Simulation summary

crystal, space group, system, measured, theory, remark, result
Al12NiCo3Ta8, R-3m, external pressure of 2.5 GPa, -, DFT-r2SCAN, -, relative volume change -1.296 %
MoSe3, Imma, -, -, DFT-PBEsol, -, calculated band gap 0.00 eV
CeNF, R-3m, -, -, DFT-r2SCAN, -, volume 14.4 Å^3/atom
MnLaSiN, P4/nmm, -, -, DFT-PBEsol, -, "element-resolved orbital moment for the most magnetic element 0.025 μ_B; Poisson's ratio νH in the Hill approximation 0.311; speed of sound (longitudinal, polycrystalline) 6.059 km s⁻¹; transverse wave speed cT in a polycrystalline solid 3.175 km s⁻¹; elastic-constant Debye temperature TD 426.6 K"
YGa3, Pm-3m, -, -, DFT-r2SCAN, -, lowest optical phonon frequency at Γ (imaginary shown as negative) 76.77 cm^-1
PtSnS3Se, Pm, -, -, r2SCAN+rVV10, -, electron effective mass 0.54 mₑ
ZnTe, P6422, external pressure of 2 GPa, ZnTe (F-43m) at ambient pressure: volume 28.22 Å³/atom (diffraction), DFT-PBEsol, -, volume 24.3 Å^3/atom
S, P21/c, biaxially strained by +2% in the (010) plane, "unstrained S (native sulfur, Fddd): band gap 2.6 eV (approximate)", r2SCAN+D4, -, calculated band gap 2.54 eV
MoCo, Pmma, -, -, DFT-PBEsol, -, "near-Fermi-level density of states (DOS, window half-width ≈ 0.4 eV) 0.988 states/eV per atom"
V2PtCoSi4, Pm, -, -, vdW-DF-cx, doubtful: it includes the strain energy of another functional's geometry, ΔEf -0.44 eV/atom
KCsSF6, P312, -, -, SevenNet-l3i5 (machine-learned potential), -, lowest optical phonon frequency at Γ (imaginary shown as negative) -236.4 cm^-1
Y2SrS3, P-3m1, "initial space group P-3m1, form 2", -, r2SCAN-L, -, "near-Fermi-level density of states (DOS, window half-width ≈ 0.2 eV) 0.333 states/eV per atom; energy relative to the P-3m1 (form 1) phase -5.190 meV atom⁻¹"
MnLi4Te4, I-42m, -, -, DFT-r2SCAN, -, calculated band gap 0.00 eV
GaNiPtMn, F-43m, -, -, DFT-PBEsol, -, magnetic moment per atom 1.02 μB/atom
Sn2ZnMgAs4, Fmm2, -, -, DFT-PBEsol, -, E − E(I-4 ordering) 7.262 meV atom⁻¹
Al2NiRh2Ru3, P4/mmm, -, -, PET-OMat-S (machine-learned potential), -, arithmetic mean of the Voigt and Reuss shear moduli 114.4 GPa; Hill Young's modulus EH 292.0 GPa; C11 385.6 GPa; C12 107.7 GPa; C13 176.7 GPa; C33 270.5 GPa
AuSr2LiO4, P4/mmm, -, -, DFT (LDA), -, calculated Eg (direct) 1.334 eV
Ag2ZnSiSSe3, Cm, -, -, DFT-PBEsol, -, volume 22.7 Å^3/atom
Mo3CAs, Cmcm, "+1.5% biaxial strain in the (001) plane, other dimensions held", -, r2SCAN+SOC, -, "near-Fermi-level density of states (DOS, window half-width ≈ 0.2 eV) 0.754 states/eV per atom; total energy per atom referenced to zero strain 8.551 meV atom⁻¹; mean in-plane normal stress in the tension-positive convention 6.399 GPa"
HgLiTlTe2, I-4m2, -, -, DFT (LDA), -, C13 24.02 GPa; C33 62.95 GPa; C44 4.04 GPa; Poisson's ratio νH in the Hill approximation 0.378
Ir4Cr3, I4/mmm, -, -, DFT-r2SCAN, -, volume 13.2 Å^3/atom
PtHg5, P-62m, -, -, BEEF-vdW, -, volume 23.3 Å^3/atom
RhPt3, Pm-3m, +2.4% biaxial strain in the (001) plane, -, vdW-DF-cx, -, "near-Fermi-level density of states (DOS, window half-width ≈ 0.2 eV) 1.828 states/eV per atom; Fermi-surface average of vF 3.336 10⁵ m/s; total energy per atom referenced to zero strain 14.71 meV atom⁻¹; mean in-plane normal stress in the tension-positive convention 6.294 GPa"
ZrHf3O8, I-42m, -, -, vdW-DF-cx, -, volume 11.1 Å^3/atom
WMoV2S8, Pmm2, -, -, rVV10, -, lowest optical phonon frequency at Γ (imaginary shown as negative) 24.81 cm^-1
B20 RuGe, P213, -0.75% uniaxial strain along [001], -, DFT (LDA), -, total energy per atom referenced to zero strain 0.394 meV atom⁻¹; uniaxial stress (tension positive) -1.209 GPa
CuLa2N3, Immm, biaxially strained by -1.2% in the (100) plane, -, MACE-MPA-0 (machine-learned potential), -, total energy per atom referenced to zero strain 3.905 meV atom⁻¹; mean in-plane normal stress in the tension-positive convention -3.487 GPa
Ir6VTi, P-6m2, -, -, r2SCAN+D3(BJ), -, "near-Fermi-level density of states (DOS, window half-width ≈ 0.2 eV) 0.520 states/eV per atom"
Mo5Nb4Ti, P4/mmm, -, -, RPA@r2SCAN, -, ΔEf -0.09 eV/atom
Zr3Pd4As4, I-42m, -, -, HLE16, -, directionally averaged hole effective mass (harmonic mean) 0.325 mₑ
Ge2Bi2Te5, P1, "P1 ordered phase, 44% dissimilar pairs", -, DFT-HSE06, -, volume 32.9 Å^3/atom
In2NbZr3C2, P3m1, -, -, MACE-MPA-0 (machine-learned potential), -, ΔEf -0.67 eV/atom